Computed values

[DFT-LDA] monoclinic Ca2CdZnO4 (space group Pm) (remark: doubtful: it includes the strain energy of another functional's geometry): E_f = -2.17 eV per atom
[DFT (PBEsol)] orthorhombic Co2ZrSi6 (space group Immm): calculated E_g = 0.00 eV
[non-SCC DFTB (tight binding)] α-quartz SiO2, -1.5% (0001) biaxial strain (remark: without LO-TO splitting): highest optical phonon frequency at Γ = 1172 1/cm [experiment: unstrained SiO2 (P3221): highest zone-centre phonon 1157 cm⁻¹ (1.5 K, infrared reflectivity fit)]
[DFT (PBEsol)] cubic W3Al (space group Pm-3n), fixed V3Al cell: calculated E_g = 0.00 eV
[PBE+D3(BJ)] monoclinic Bi4AsTe4Cl (space group C2/m), -2% (100) biaxial strain: maximum distance from As to its first-shell neighbors = 3.015 Å, relative change in the (100) interplanar spacing = 2.303 %
[DFT (PBEsol)] tetragonal K2SnGeCl6 (space group P4/mmm): a = 5.331 Å, c lattice constant = 10.67 Å, calculated density = 2.641 g cm⁻³, average distance from each atom to its closest neighbor = 2.825 Å, shortest bond length from Cl to its first coordination sphere = 2.560 Å, maximum distance from Cl to its first-shell neighbors = 2.773 Å
[DFT-LDA] D022 TaAl3: density of states within about 0.2 eV of the Fermi energy = 0.148 states/eV per atom, Fermi velocity averaged over the Fermi surface = 3.432 10⁵ m/s
[RPBE] hexagonal MoC (space group P6_3/mmc), at 10 GPa: density of states within about 0.2 eV of the Fermi energy = 0.378 states/eV per atom, Fermi velocity averaged over the Fermi surface = 3.605 10⁵ m/s
[PET-OMAD-S (machine-learned potential)] KMgBi (space group P4/nmm), +1.5% shear strain between [100] and [001]: lowest zone-centre optic mode frequency (negative when imaginary) = 51.40 1/cm
[r2SCAN meta-GGA] orthorhombic HfNb3O8 (space group Immm), +2.4% (010) biaxial strain: maximum distance from O to its first-shell neighbors = 2.205 Å, relative change in the (010) interplanar spacing = -1.212 %
[HSE06 hybrid DFT] wurtzite MgO (space group P63mc), on the lattice of ZnO: calculated E_g = 5.31 eV [experiment: unstrained MgO (rock salt, Fm-3m): band gap 7.7 eV]
[r2SCAN+rVV10] hexagonal ZnSiN2 (space group P-6m2): DOS(E_F) = 0.251 states/eV per atom, Fermi velocity averaged over the Fermi surface = 5.416 10⁵ m/s
[HSE03] InAs (space group P63mc), on the lattice of InSb: calculated E_g = 0.00 eV [experiment: unstrained InAs (zincblende, F-43m): band gap 0.35 eV (298 K, direct)]
[optB88-vdW] tetragonal ZrO2, at 7.5 GPa (remark: doubtful): direction-averaged hole mass m_h (harmonic mean) = 1.176 m₀
[rev-vdW-DF2] trigonal Sn4PtTe10 (space group P-3m1), at 2 GPa: atomic volume = 28.7 Å³ per atom
[r2SCAN meta-GGA] hexagonal K5AgS3 (space group P-62m), -1.5% (0001) biaxial strain: calculated min. direct gap = 1.646 eV